Computed values

## cubic LiNbFeSn (F-43m), under biaxial strain of -0.5% in the (001) plane
HSE results
calculated VBM–CBM gap: 1.2 eV

## SrCu4Sb4 (I4/m)
GGA-PBEsol results
density: 7.121 g/cc
average distance from each atom to its closest neighbor: 2.571 Å
unit-cell edge length a: 9.107 Å
lattice parameter c: 4.660 Å
average nearest-neighbor distance at the 4-coordinate Cu site: 2.639 Å

## rhombohedral Ta2Nb2SiC2 (R3m), (0001)-plane biaxial strain: +2.4%, cell clamped out of plane
r²SCAN results
average distance from each atom to its closest neighbor: 2.292 Å
shortest C–neighbor distance in the first coordination shell: 2.194 Å
distance from carbon to the furthest atom in its first coordination sphere: 2.225 Å

## monoclinic Sr3Mg3SeTeS4 (C2)
DSH results
calculated VBM–CBM gap: 3.2 eV

## rhombohedral C6H12N3OP (R3m)
HSE06+D3 results
unit-cell edge length a: 9.262 Å
lattice parameter c: 7.296 Å
density: 1.591 g/cc
average distance from each atom to its closest neighbor: 1.174 Å
expt.: a = 9.28, c = 7.301 Å (diffraction)

## triclinic C6H5FN2 (P-1)
LDA results
remark: doubtful
conduction-band effective mass: 5.51 mₑ

## hexagonal VS2 (P-6m2)
HSE06+D3(BJ) results
largest single-site spin moment (m_max): 1.139 Bohr magnetons

## orthorhombic CoNiSi4 (Pmmn), under biaxial strain of -1.5% in the (100) plane
GFN1-xTB (tight binding) results
remark: doubtful: it relaxed to a cell whose proportions differ from the given one's by over 8%
V/N: 14 Å^3/atom

## rhombohedral Nb2CSe2 (R-3m)
vdW-DF3-opt1 results
average DOS within approximately ±0.2 eV of the Fermi level: 0.228 states/eV per atom

## tetragonal BeCdSe2 (I-42d)
PET-MAD-S 1.6 (machine-learned potential) results
E_f: -0.8 eV per atom

## monoclinic C10H10Cl4N2Pt (C2/m), at 3 GPa
r2SCAN+rVV10 results
calculated smallest direct gap: 1.162 eV

## monoclinic LiSbS (P21/m)
LDA results
compression modulus: 35 GPa

## tetragonal Co4Au5In (P4/mmm)
GGA-PBEsol results
density: 14.90 g/cc
average distance from each atom to its closest neighbor: 2.670 Å
unit-cell edge length a: 2.894 Å
lattice parameter c: 17.77 Å
average nearest-neighbor distance at the 12-coordinate Au site: 2.774 Å

## In2Ga2AsSb3 (R-3m), -2.25% uniaxial strain along [0001]
r2SCAN-L results
strain energy: 2.499 meV/atom
tension-positive uniaxial stress: -0.769 GPa

## monoclinic MnBSn (P21/m)
r²SCAN results
V/N: 13 Å^3/atom

## orthorhombic V3GaC (Cmcm), at 3 GPa
r²SCAN results
reflectance at 589 nm: 52.41 %
index of refraction n for 589 nm light: 3.406
imaginary part of the refractive index at 589 nm: 3.036
index of refraction n for 193 nm light: 1.937
imaginary part of the refractive index at 193 nm: 2.353

## orthorhombic Hf3Zr5Zn2 (Amm2)
PET-OMat-S (machine-learned potential) results
remark: without LO-TO splitting
maximum zone-center phonon frequency (no LO-TO splitting): 186 cm^-1

## monoclinic RhAg3Cu4 (P2/m)
GGA-PBEsol results
V/N: 14 Å^3/atom

## monoclinic CdHg3Mg4S2Se6 (Cm), [010] axis strained uniaxially by +1%
r²SCAN results
V/N: 27 Å^3/atom

## tetragonal Fe7Pd (I4/mmm)
GGA-PBEsol results
c44: 113.0 GPa
Poisson's ratio (Hill): 0.302
longitudinal sound speed in the polycrystalline material: 5.684 km s⁻¹
polycrystalline shear wave velocity: 3.028 km s⁻¹
θD from the mean sound velocity: 443.2 K

## Kr (Fm-3m), at 4.5 GPa
rVV10 results
remark: doubtful
hole eff. mass (directional harmonic avg.): 1.024 mₑ

## orthorhombic Sn5Pb2Si3 (Imm2), under biaxial strain of +1% in the (001) plane
r²SCAN results
distance from tin to the furthest atom in its first coordination sphere: 2.880 Å

## tetragonal TaNb9 (P4/mmm), under biaxial strain of +2% in the (001) plane
MACE-MPA-0 (machine-learned potential) results
strain energy: 9.355 meV/atom
half-trace of the in-plane stress tensor (compression negative): 3.888 GPa

## hexagonal Lu2N (P63mc)
GGA-PBEsol results
E_f: -1.2 eV per atom

## Pb2SnCdTe4 (R3m), R3m order with 20% unlike pairs
r²SCAN results
V/N: 32 Å^3/atom

## orthorhombic WVTe4 (Cmm2)
MACE-MPA-0 (machine-learned potential) results
remark: doubtful: it includes the strain energy of another functional's geometry
E_f: -0.2 eV per atom

## Si2SnGe (C2/m)
r²SCAN results
unit-cell edge length a: 9.176 Å
cell length b: 4.795 Å
lattice parameter c: 5.601 Å
β angle of the conventional unit cell: 121.6 °

## tetragonal Pt5NiAg4 (P4/mmm), at the lattice parameters of Pt5NiZn4
GGA-PBEsol results
remark: doubtful
spin polarisation in the vicinity of the Fermi level: -12.62 %

## Cs2K2ZrSe4 (C222)
HSE results
calculated VBM–CBM gap: 3.2 eV

## UPt4B (P6/mmm), +0.5% biaxial strain in the (11-20) plane
rMS-RPBEl results
remark: doubtful: the cells may be in different spin or electronic states, so their differences needn't come from the stated change
magnetic moment per atom: 0.4 μB/atom

## monoclinic Pd2Cu2Sn (C2/m), under biaxial strain of +3% in the (001) plane
MS-B86bl results
average DOS within approximately ±0.2 eV of the Fermi level: 0.395 states/eV per atom
strain energy: 9.018 meV/atom
half-trace of the in-plane stress tensor (compression negative): 3.251 GPa

## alpha-WC, under biaxial strain of +1.5% in the (11-20) plane
PET-MAD-S 1.6 (machine-learned potential) results
V/N: 11 Å^3/atom
expt.: unstrained WC (P-6m2): volume = 10.32 Å³/atom (diffraction)